Simulation summary

OFR2 predicts that BaCdCuAs2 (I-4m2) has a ΔE_f of -0.56 eV atom⁻¹.
DFT (r2SCAN) predicts that Cs2Cd2SnTe4 (C2/m) (-3% uniaxial strain along [100], other dimensions held) (remark: without LO-TO splitting) has a highest-frequency Γ mode without LO–TO splitting of 162 cm⁻¹.
SCAN0 predicts that Mg2CdZnO4 (P-4m2) (at 6 GPa) has a calculated bandgap of 3.98 eV.
EAM (force field) gives Mo3Ag (P2/m) a lowest zone-centre optic mode frequency (negative when imaginary) of 88.98 cm⁻¹.
hybrid DFT (HSE06) gives MoTiSiGe3 (C2) (-2.25% biaxial strain in the (010) plane) a V/N of 14.5 Å^3/atom.
evGW0@r2SCAN gives Ba2Zn3CdO6 (C2) a calculated bandgap of 2.81 eV.
r2SCAN+D3(BJ) predicts that ZrTe2 (R-3m) (+2.4% uniaxial strain along [11-20]) has a V/N of 32.4 Å^3/atom.
WC predicts that Ru2CuAl3 (P3m1) has a V/N of 13.9 Å^3/atom.
HSE12s gives Zr3In (P6_3/mmc) a mean density of states in a window of roughly ±0.2 eV centred on E_F of 0.681 states/eV per atom, a G_VRH of 49.72 GPa, a Young's modulus E in the Hill approximation of 128.4 GPa, a C11 of 162.7 GPa, a C12 of 80.42 GPa and a C13 of 58.17 GPa.
r2SCAN+rVV10 predicts that Ba2LaNbO6 (I4/m) (+1.6% uniaxial strain along [100], other dimensions held) has an E_strained − E_unstrained of 2.362 meV atom⁻¹ and a uniaxial stress σ (positive in tension) of 2.912 GPa.
DFT (r2SCAN) predicts that GaN (Cmc21) has a V/N of 11.4 Å^3/atom. As measured, GaN (P63mc) has a volume of 11.52 Å³/atom (diffraction).
DFT (PBEsol) gives AgCuAsO4 (I-4) (remark: without LO-TO splitting) a highest-frequency Γ mode without LO–TO splitting of 738 cm⁻¹.
DFT (r2SCAN) predicts that KIrSe2 (P-3m1) has a directional harmonic mean hole mass ⟨1/m_h*⟩⁻¹ of 0.954 m0.
MACE-MPA-0 (machine-learned potential) gives Ti3Se (R-3c) (remark: without LO-TO splitting) a highest-frequency Γ mode without LO–TO splitting of 329 cm⁻¹.
hybrid DFT (HSE06) gives Ag2Zn4AlSi (P-6m2) (remark: doubtful: it includes the strain energy of another functional's geometry) a ΔE_f of 0.21 eV atom⁻¹.
PET-MAD-S 1.6 (machine-learned potential) predicts that Zn8S5Te3 (P3m1) has a G_VRH of 29.29 GPa, a Young's modulus E in the Hill approximation of 75.89 GPa, a C11 of 102.2 GPa, a C12 of 44.03 GPa, a C13 of 35.87 GPa and a C33 of 121.3 GPa.
DFT (r2SCAN) predicts that Ag3PS4 (Pmn21) (+1% biaxial strain in the (100) plane) has an E_strained − E_unstrained of 0.977 meV atom⁻¹ and a half-trace of the in-plane stress tensor (compression negative) of 0.728 GPa.
hybrid DFT (HSE06) predicts that WRuCoPt (Pmmm) has a calculated bandgap of 0.00 eV.
DFT (PBEsol) predicts that Al2NP (P-4m2) has an ε(0) of 12.1.
rVV10 gives galena (PbS) (Fm-3m) a ΔE_f of -0.69 eV atom⁻¹. Measurements on PbS (Fm-3m) find a formation enthalpy of -100.4 kJ/mol (298 K).
DFT (r2SCAN) gives HfAsN (P4/nmm) a V/N of 16.6 Å^3/atom.
r2SCAN+rVV10 gives Sn3TeS2Se3 (P3m1) a mean density of states in a window of roughly ±0.2 eV centred on E_F of 0.143 states/eV per atom.
DFT (r2SCAN) gives RhCu7 (Fm-3m) a ΔE_f of 0.00 eV atom⁻¹.
DFT (r2SCAN) gives Ca4Zn4S5Se3 (P3m1) a directional harmonic mean hole mass ⟨1/m_h*⟩⁻¹ of 0.587 m0.
hybrid DFT (HSE06) predicts that AgCu2Br4 (I-4) (on the lattice of AgCu2I4) has a mean density of states in a window of roughly ±0.2 eV centred on E_F of 1.047 states/eV per atom.
hybrid DFT (HSE06) gives RbTlGe2Cl6 (R3) a C13 of 1.25 GPa, a C33 of 2.58 GPa, a C44 of 3.18 GPa, a ν (Hill average) of 0.237, a v_L (polycrystal) of 1.272 km s⁻¹ and a v_t (polycrystal) of 0.747 km s⁻¹.
hybrid DFT (HSE06) gives BaZnO2 (P3_121) (-2% uniaxial strain along [1-100]) a V/N of 16.7 Å^3/atom. In the lab, unstrained BaZnO2 (P3121) shows a volume of 16.84 Å³/atom (diffraction).
DFT (PBEsol) gives NiAs-type VS (P6_3/mmc) (remark: without LO-TO splitting) a highest-frequency Γ mode without LO–TO splitting of 410 cm⁻¹.
rVV10 gives TiVBr6 (P-31m) a ΔE_f of -1.37 eV atom⁻¹.
DFT (r2SCAN) predicts that Zr2CO (R-3m) has a 300 K lattice-scattering resistivity in the basal plane of 13.04 μΩ-cm, a ρ_ph(300 K) along c of 43.60 μΩ-cm, an electron-phonon coupling strength λ of 0.476 and a mean free path of electrons at 300 K of 7.506 nm.
DFT (r2SCAN) gives Ti5Cu3 (P-4m2) a V/N of 14.7 Å^3/atom.
DFT (LDA) gives AlP (P42/mnm) an ε(0) of 10.4. Experimentally, AlP (zincblende, F-43m) has a static permittivity of 9.8.